With r2SCAN meta-GGA, we obtain for a neutral Hf vacancy (V_{Hf}) (15-fold site) in Al1 Hf5 Sn2 [C2/c] (32-atom simulation cell) a maximum displacement of a host atom from its unrelaxed position of 0.119 angstrom.
Calculations on Sb substituting for Pb (site 2 of 3) in Pb3SnS4 [P21/m] (1 in 12) with DFT-LDA (remark: doubtful: it includes the strain energy of another functional's geometry) yield a ΔE_sub of 0.98 eV.
Calculations on the (11-20) surface of MgLaSc2Pd4 [R-3m] (4.6 Å film) with r2SCAN+D3(BJ)-ATM yield a calculated band-gap energy of 0.00 eV.
With evGW0@PBEsol, we obtain for a nanosheet of ordered GaTe0.25Se0.25S0.5 [Pm] (1 ML) a calculated minimum vertical band gap of 3.081 eV.
Calculations on the (001) surface of LiUN2 [I41/amd] (8.3 Å film) with PBEsol+SOC (remark: doubtful) yield a net spin moment of 0.15 μB per atom.
Calculations on Se-site P (P_{Se}) (site 2 of 2) in Sb1 Se4 Y5 [C2/m] (sublattice concentration 1/20) with r2SCAN meta-GGA yield an electronic DOS in a window of about ±0.4 eV centered on the Fermi energy of 0.452 states/eV per atom.
With DFT (PBEsol), we obtain for a thin film exposing the (100) face of Ge1 Rh1 Ru1 Ta1 (~8 Å thick, outermost Rh replaced by Ir) an electronic DOS in a window of about ±0.2 eV centered on the Fermi energy of 0.614 states/eV per atom.
With MACE-MPA-0 (machine-learned potential), we obtain for Ga3 Mn1 Y2(10-10) [P63/mmc] (d_slab = 4.8 Å) a surface energy γ of 1.02 J/m2.
Calculations on ordered Hg0.4Zn0.6Se0.6Te0.4(11-20) [R3m] (d_slab = 6.3 Å) with HSE12 yield a calculated band-gap energy of 2.30 eV.
With DFT (PBEsol), we obtain for Ag2CO3 [P21/m] a mean atomic volume of 12.3 Å³/atom. Experiment gives it a volume of 12.57 Å³/atom (diffraction).
With optB86b-vdW, we obtain for Ta-site Sb (Sb_{Ta}) in A15 Ta3Sn (sublattice concentration 1/24) an electronic DOS in a window of about ±0.4 eV centered on the Fermi energy of 0.804 states/eV per atom.
Calculations on Co2 Rb2 Rh1 S4 [Fmmm] with evGW0@r2SCAN yield a calculated widest gap in the density of states around EF of 0.682 eV and a calculated energy gap between occupied and unoccupied states of 0.682 eV.